Simulation summary

fcc aluminium, -0.8% biaxial strain in the (111) plane by DFT-PBEsol => resistivity from phonons at 300 K (in the basal plane) 2.303 μΩ cm, resistivity from phonons at 300 K (along c) 2.218 μΩ cm, electron-phonon coupling constant λ 0.396, electrons' mean free path at 300 K 23.80 nm [measured: unstrained Al (Fm-3m): electron–phonon coupling constant = 0.38 (by McMillan's formula, inverted McMillan formula from Tc and the Debye temperature); unstrained Al (fcc, Fm-3m): resistivity = 2.65 μΩ cm (300 K), resistivity = 2.7 μΩ cm (bulk)]
Ta2AsP (P-6m2) by DFT-r2SCAN (remark: doubtful) => resistivity from phonons at 300 K (in the basal plane) 36.22 μΩ cm, resistivity from phonons at 300 K (along c) 13.05 μΩ cm, electron-phonon coupling constant λ 0.075, electrons' mean free path at 300 K 25.36 nm
hcp osmium, at 1.5 GPa by DFT-r2SCAN => resistivity from phonons at 300 K (in the basal plane) 8.427 μΩ cm, resistivity from phonons at 300 K (along c) 5.593 μΩ cm, electron-phonon coupling constant λ 0.433, electrons' mean free path at 300 K 8.402 nm [measured: Os (P63/mmc) at ambient pressure: resistivity = 8.1 μΩ cm (polycrystal, 273 K, handbook value), electron–phonon coupling constant = 0.39 (empirical, from tunnelling, Tc and specific heat); Os (hcp, P63/mmc) at ambient pressure: resistivity = 9.09 μΩ cm (295 K)]
WP (tungsten monophosphide) (P63/mmc) by DFT-PBEsol => resistivity from phonons at 300 K (in the basal plane) 23.84 μΩ cm, resistivity from phonons at 300 K (along c) 10.78 μΩ cm, electrons' mean free path at 300 K 6.213 nm [measured: WP (orthorhombic MnP-type (B31), Pnma): resistivity = 40 μΩ cm (single crystal, 295 K, four-probe resistivity)]